First-principles data

PBE run on monoclinic Y2GeSiO7 in Pm (remark: doubtful) finished: m_h* (harmonic average over directions) = 6.188 m_e
rev-vdW-DF2 run on epsilon-MoO3 finished: ρ = 4.683 g/cc, mean nearest-neighbour distance = 1.770 Å, length of lattice vector a = 3.902 Å, unit-cell parameter b = 3.703 Å, c = 7.263 Å, lattice angle β of the conventional cell = 103.4 degrees [measured: a = 3.954, b = 3.687, c = 7.095 Å (on the paper's own axes); MoO3 (orthorhombic, Pnma): density 4.69 g/cm³]
PET-MAD-S 1.6 (machine-learned potential) run on trigonal Ga5AlN4P2 in P3m1, -3% biaxial strain in the (0001) plane finished: E(ε) − E(0) = 20.67 meV per atom, ⟨σ_∥⟩ (tension positive) = -8.329 GPa
PBEsol run on hexagonal TiMn2 in P63/mmc, -2.25% biaxial strain in the (0001) plane, other dimensions held finished: average DOS within approximately ±0.4 eV of the Fermi level = 1.226 states/eV per atom, E(ε) − E(0) = 23.46 meV per atom, ⟨σ_∥⟩ (tension positive) = -13.80 GPa
r2SCAN run on cubic HgSO4 in F-43m finished: theoretical smallest valence-to-conduction band gap at the same k-point = 2.385 eV
PBE run on orthorhombic IrPtSi2 in Pmn21, +4.5% shear strain between [010] and [100] finished: average DOS within approximately ±0.2 eV of the Fermi level = 0.130 states/eV per atom
EAM (force field) run on MoAg in Pm-3m (remark: doubtful: the cell is unstable against strain in DFT) finished: bulk modulus K = 218 GPa
PBEsol run on trigonal HgZnSe2 in P3m1 finished: bulk modulus K = 56 GPa
MACE-MPA-0 (machine-learned potential) run on tetragonal SrMgTi2O6 in I4mm finished: formation enthalpy = -3.09 eV/atom
r2SCAN run on In4As3Sb in Cm finished: ρ = 5.551 g/cc, mean nearest-neighbour distance = 2.670 Å, length of lattice vector a = 14.44 Å, unit-cell parameter b = 8.778 Å, c = 10.48 Å, lattice angle β of the conventional cell = 133.5 degrees
rigid-ion Morse (force field) run on rutile-type ZrO2, +0.5% biaxial strain in the (001) plane finished: mean atomic volume = 12.9 Å³ per atom [measured: unstrained ZrO2 (P21/c): volume 11.73 Å³/atom (298 K, diffraction)]
PBE run on Fe5Ni in R-3m, +1.6% biaxial strain in the (11-20) plane finished: maximum spin magnetic moment on a single atom = 2.815 Bohr magnetons, E(ε) − E(0) = 1.633 meV per atom, ⟨σ_∥⟩ (tension positive) = 1.028 GPa
revPBE run on Pb4C3Ge in P-4m2 finished: theoretical bandgap = 0.00 eV
PBE+D3 run on Si2CGe in R3m finished: formation enthalpy = 0.37 eV/atom
PBE run on rhombohedral Sn2GeSi in R3m finished: mean atomic volume = 29.0 Å³ per atom
PBE run on In2AlAs3 in I-4m2 finished: mean atomic volume = 27.4 Å³ per atom
CHGNet 0.3.0 (machine-learned potential) run on monoclinic ScAl3O6 in Cm finished: mean atomic volume = 10.6 Å³ per atom
r2SCAN run on rhombohedral NaNbO3 in R3m, -1.5% biaxial strain in the (0001) plane finished: mean atomic volume = 12.2 Å³ per atom [measured: unstrained NaNbO3 (Pbcm): volume 11.88 Å³/atom (diffraction)]
r2SCAN run on hexagonal Y3CdAlS7 in P63 finished: theoretical bandgap = 2.67 eV
r2SCAN run on BiBr3 in P63/m finished: mean atomic volume = 36.6 Å³ per atom [measured: BiBr3 (C2/m): volume 36.37 Å³/atom (diffraction)]
PBE run on GaBNSb in R3m, at 9 GPa finished: average DOS within approximately ±0.2 eV of the Fermi level = 0.114 states/eV per atom
PBEsol run on HfTi3N4 in C2/m finished: average DOS within approximately ±0.4 eV of the Fermi level = 0.392 states/eV per atom
PBE+U run on orthorhombic KBaFeO3 in Cmce finished: maximum spin magnetic moment on a single atom = 4.100 Bohr magnetons
r2SCAN run on monoclinic GaAlSb2 in Cm finished: formation enthalpy = -0.23 eV/atom
MS2 run on YbReMnSb2 in P3m1, at 4 GPa (remark: 4f moments left out) finished: average DOS within approximately ±0.2 eV of the Fermi level = 0.395 states/eV per atom, spin polarization near the Fermi level = 47.08 %, maximum spin magnetic moment on a single atom = 2.407 Bohr magnetons
PBE run on orthorhombic TiVO4 in Cmmm (remark: doubtful: the average over energy may be far from the value at the Fermi level itself, and can even change the other way) finished: average DOS within approximately ±0.2 eV of the Fermi level = 0.488 states/eV per atom
AM05 run on cubic Sr2ZrFeO6 in Fm-3m finished: average DOS within approximately ±0.2 eV of the Fermi level = 0.366 states/eV per atom, spin polarization near the Fermi level = -99.98 %, maximum spin magnetic moment on a single atom = 1.595 Bohr magnetons
MS2 run on monoclinic CoPtSi2 in P21, +2.25% biaxial strain in the (010) plane, other dimensions held finished: average DOS within approximately ±0.2 eV of the Fermi level = 0.395 states/eV per atom
PBE run on monoclinic Co3ZnF8 in P2/m finished: mean atomic volume = 12.0 Å³ per atom
rev-vdW-DF2 run on Ge2BiSbTe5 in R3m finished: mean atomic volume = 31.3 Å³ per atom
PW91 run on cubic Ti in Fm-3m finished: bulk modulus K = 109 GPa [measured: Ti (P63/mmc): bulk modulus 109.4 GPa (isothermal, piston-cylinder compression)]
r2SCAN run on rosiaite-type SrSb2O6 finished: lowest Γ-point phonon frequency excluding acoustic modes (imaginary reported as negative) = 126.8 1/cm, average ε_∞ = 3.238, orientationally averaged refractive index in the long-wavelength limit = 1.800, n_e − n_o = -0.168